At the HSE06 level, YZr4O3N3I4 (Pmm2, orthorhombic) shows a theoretical least direct gap of 2.17 eV and a theoretical band gap with spin-orbit coupling of 1.75 eV. At the HSE06 level, CsTlO2 (I-42d) shows a theoretical least direct gap of 1.78 eV. According to r2SCAN+U, Sc2SnO5 (Pnma, orthorhombic) (no spin) has a theoretical least direct gap of 2.56 eV. At the r2SCAN level, RbNiMoO4F (C2/c, monoclinic) shows a theoretical least direct gap of 2.53 eV. At the r2SCAN+rVV10 level, Nb2O4(SeO3) (P-1) (no spin) shows a theoretical least direct gap of 3.26 eV. Experimentally, AgSbS2 (miargyrite, monoclinic, Cc) has a band gap of 1.72 eV (powder, diffuse reflectance spectroscopy). At the HSE06 level, AgSbS2 (silver antimony disulfide) (R-3m, rhombohedral) shows a theoretical least direct gap of 1.41 eV. At the r2SCAN+rVV10 level, AuRhGe2S6 (Pc) shows a theoretical least direct gap of 1.34 eV. At the HSE06 level, SrF2 (strontium difluoride) (P-62m, hexagonal) shows a theoretical least direct gap of 9.04 eV. When FePO4 (P3121) is measured, the density is 3.05 g/cm³ (α, trigonal, 298 K, average of several determinations, X-ray crystal structure). At the HSE06 level, alpha-FePO4 (P3121) shows a theoretical least direct gap of 4.25 eV and a density of 2.86 g/cm³. At the HSE06 level, LaCr7V6O18 (R3, rhombohedral) shows a theoretical least direct gap of 2.01 eV and a density of 5.55 g/cm³. According to HSE06, Sr5GeP2 (C2/c, monoclinic) has a theoretical least direct gap of 0.36 eV and a density of 3.70 g/cm³. At the r2SCAN level, Sr2LaGaS5 (I4/mcm, tetragonal) shows a theoretical least direct gap of 2.32 eV.